HISS run on CuGa2Te4 [P-42m], bismuth dopant on a tellurium site (BiTe), 1/16 substitution finished: density of states within about 0.4 eV of the Fermi energy = 0.313 states/eV per atom
HSE06 run on Sn2InSbTe5 [P21] finished: conduction-band effective mass = 0.36 m_0
r2SCAN run on In5Al3P7Sb [Pm] finished: unit-cell parameter a = 7.133 Å, b = 4.122 Å, c-axis lattice parameter = 13.63 Å
PBEsol+SOC run on CeGaO3 [R-3c] finished: density of states within about 0.4 eV of the Fermi energy = 1.365 states/eV per atom, largest local magnetic moment (spin contribution) = 0.905 Bohr magnetons, maximum absolute local orbital moment = 1.156 Bohr magnetons
PBEsol run on MoCo3 [Pmmn] finished: mean atomic volume = 11 Å³ per atom; vs measured: MoCo3 (P63/mmc): volume = 11.69 Å³/atom (diffraction)
r2SCAN run on Hf2ZrNiPd3As4 [Cm] finished: reciprocal of the direction-averaged inverse hole effective mass = 0.344 m_0, energy relative to the composition-weighted average of Hf2ZrNi4As4 and Hf2ZrPd4As4 in their I-42m forms = 1.927 meV/atom
HSE06 run on InGa4NAs4 [R3m], (11-20) surface plane, 7.8 Å thick layer finished: calculated smallest direct gap = 1.554 eV
LDA run on Na2CS3 [C2/c], zinc dopant on a sodium site (ZnNa), 1/12 substitution (remark: doubtful: it includes the strain energy of another functional's geometry) finished: ΔE_sub = 1.6 eV